First-principles data

compound; symmetry; method; result; experiment
MgC2S2O6F6; R-3; HSE06+D3; "calculated min. direct gap 8.94 eV; crystal density 2.36 g cm⁻³; energy above the convex hull of competing phases 139 meV/atom"; -
MgCdSi2P4; I-4; HSE06; "calculated min. direct gap 2.09 eV; calculated electronic band gap Eg with SOC included 2.08 eV"; -
Ba2SiTe4; P21/m; HSE06; "calculated min. direct gap 1.83 eV; calculated electronic band gap Eg with SOC included 1.60 eV"; -
Ti6In2O; Fm-3m, no. 225; HSE06; "calculated min. direct gap 0.35 eV; calculated electronic band gap Eg with SOC included 0.32 eV"; -
beta-InSe; -; HSE06; calculated min. direct gap 1.20 eV; band gap = 1.27 eV (300 K, optical absorption)
AgInTe2; I-42d; HSE06; "calculated min. direct gap 0.95 eV; calculated electronic band gap Eg with SOC included 0.72 eV"; smallest direct gap = 1.12 eV (300 K, absorption), band gap = 1.0 eV (bulk)
SrV2O5; Pmmn, no. 59; HSE06; "calculated min. direct gap 3.33 eV; calculated electronic band gap Eg with SOC included 3.27 eV"; -
LuTaO4; P2/c, no. 13; HSE06; "calculated min. direct gap 6.16 eV; calculated electronic band gap Eg with SOC included 6.02 eV; crystal density 9.39 g cm⁻³; energy above the convex hull of competing phases -60 meV/atom"; LuTaO4 (phase not stated): density = 9.75 g/cm³
SrLa2Sc2O7; I4/mmm, no. 139; HSE06; "calculated min. direct gap 5.10 eV; crystal density 5.55 g cm⁻³; energy above the convex hull of competing phases 44 meV/atom"; -
Ba2Ti13O22; Cc; r2SCAN+U; calculated min. direct gap 0.75 eV; -
CaVO2; R-3m, no. 166; HSE06; "calculated min. direct gap 3.37 eV; crystal density 4.42 g cm⁻³; energy above the convex hull of competing phases 12 meV/atom"; -
CsPbIBr2; Pnma, no. 62; HSE06; calculated min. direct gap 3.49 eV; -